SmCuS2 (P21/c): theory against experiment

Volume: calculated: r2SCAN+rVV10 19.06 Å³/atom; DFT-PBE 19.56 Å³/atom; DFT-r2SCAN 19.33 Å³/atom | lab: 19.29 Å³/atom (diffraction)